DFT results

We ran PBEsol on cubic perovskite CsSnF3 and found that its V/N is 20.9 Å3/atom. As measured, CsSnF3 (P21/c) has a volume of 22.72 Å³/atom (296 K, diffraction).

When NaScZn4As4 (space group P2/m, monoclinic) is calculated with PBEsol (remark: without LO-TO splitting), the highest Γ-point phonon frequency is 232 cm-1.